First-principles data

compound	space group	system	observed	theory	remark	result
CeMg	Pm-3m	+0.8% uniaxial strain along [001]	-	PET-OMat-S (machine-learned potential)	without LO-TO splitting	ω_max(Γ) 217 cm-1
tetragonal TaVSe5	I4mm	at 1 GPa	-	CHGNet 0.3.0 (machine-learned potential)	-	average volume per atom 37 Å3/atom
monoclinic ZrMoPt4Si6	Pm	-	-	DFT-PBEsol	-	lattice parameter a 5.503 Å; cell length b 3.550 Å; c 9.352 Å; ρ 10.32 g cm⁻³; average nearest-neighbor distance 2.455 Å; angle between the a and c axes of the conventional cell 90.12 °
rhombohedral TiNb5N6	R32	-	-	DFT-PBEsol	-	heat of formation -1.5 eV atom⁻¹
orthorhombic PtIr2Al6	Pmmm	+0.5% biaxial strain in the (001) plane	-	DFT-r2SCAN	-	DOS near E_F (about ±0.2 eV) 0.374 states/eV per atom
tetragonal InGa2P3	I-4m2	-	-	DFT-PBEsol	-	ρ 4.416 g cm⁻³; average nearest-neighbor distance 2.394 Å; lattice parameter a 3.940 Å; c 16.82 Å; mean distance between the phosphorus site and the 4 closest atoms 2.419 Å
CsRbMg2F6	P-6m2	-	-	PET-MAD-S 1.6+D3(BJ) (machine-learned potential)	-	heat of formation -3.5 eV atom⁻¹
rhombohedral Co3PdFe3	R3	-	-	DFT-PBEsol	-	lattice parameter a 6.696 Å; c 6.225 Å; ρ 9.290 g cm⁻³; average nearest-neighbor distance 2.456 Å
rock-salt cadmium monosulfide	-	at 3 GPa	CdS (P63mc) at ambient pressure: density 4.82 g/cm³ (300 K)	DFT-PBE	-	ρ 5.988 g cm⁻³; average nearest-neighbor distance 2.716 Å; minimum nearest-neighbour distance for Cd 2.716 Å
rock-salt LiCl	Fm-3m	+2% biaxial strain in the (001) plane	unstrained LiCl (Fm-3m): volume 17.00 Å³/atom (diffraction)	PET-MAD-S 1.6 (machine-learned potential)	-	average volume per atom 17 Å3/atom
hexagonal ordered Mg0.5Cd0.5C6	P6/mmm	at 10 GPa	-	DFT-PBEsol	-	relative volume variation -15.91 %
trigonal ordered HgS0.5Se0.5	P3m1	+1% uniaxial strain along [0001]	-	DFT-PBEsol	-	mean transverse normal strain -0.319 %